Within DFT-r2SCAN, CrRh [Pmma, orthorhombic] is found to have a lowest zone-center optical phonon frequency (negative if imaginary) of -123.0 cm-1. V3TiC2Ge2 [P3m1, trigonal] was studied in HSE03, where its calculated E_gap equals 0.0 eV. Within PBEsol+DMFT, AuNiTe2 [R-3m, rhombohedral] (constrained to the AgNiTe2 lattice) is found to have a calculated E_gap of 0.0 eV. PbWO4 [Cmcm, orthorhombic] was studied in MS-B86bl, where its formation enthalpy equals -1.6 eV per atom. In experiments on PbWO4 (I41/a), the formation enthalpy is -1.9369 eV/atom (298 K). Rh2Cu3 [C2/m, monoclinic] was studied in DFT-r2SCAN, where its atomic volume equals 13 Å^3/atom. Within PET-MAD-S 1.6 (machine-learned potential), ZrTiSi [P-62m, hexagonal] is found to have a formation enthalpy of -0.8 eV per atom. Al5PN2Sb2 [Imm2, orthorhombic] was studied in DFT-r2SCAN, where its atomic volume equals 18 Å^3/atom. β-GaSe [P63/mmc] was studied in PET-OMat-S+D3(BJ) (machine-learned potential), where its atomic volume equals 25 Å^3/atom. Measurements on it find a volume of 24.24 Å³/atom (diffraction). AgCu2 [I4/mmm, tetragonal] was studied in DFT-r2SCAN, where its intrinsic resistivity at 300 K equals 3 μΩ·cm. Hf2TaTiN2 [Amm2] was studied in PET-MAD-S 1.6 (machine-learned potential), where its atomic volume equals 14 Å^3/atom. Zn3Sc2O6 [R3m] was studied in DFT (LDA), where its CBM effective mass equals 0.32 m_e. AgCdHgGaTe4 [I-4] was studied in DFT-HSE06, where its direction-averaged hole mass m_h (harmonic mean) equals 0.196 m_e and its alloy formation enthalpy from the I-42m parent compounds AgCd2GaTe4 and AgHg2GaTe4 equals 0.861 meV atom⁻¹. CsRbNa2Cd2O4 [Cm, monoclinic] was studied in MACE-MPA-0 (machine-learned potential), where its atomic volume equals 20 Å^3/atom. SnSi7 [Cm, monoclinic] was studied in GFN1-xTB (tight binding) (remark: without LO-TO splitting), where its highest optical phonon frequency at Γ equals 470 cm-1. Cd8SeTe7 [P-4m2] was studied in TASK, where its CBM effective mass equals 0.13 m_e. zinc-blende BeSe ((110)-plane biaxial strain: +1.6%, cell clamped out of plane) was studied in GFN1-xTB (tight binding), where its strain energy equals 6.010 meV atom⁻¹ and its ⟨σ_∥⟩ (tension positive) equals 3.415 GPa.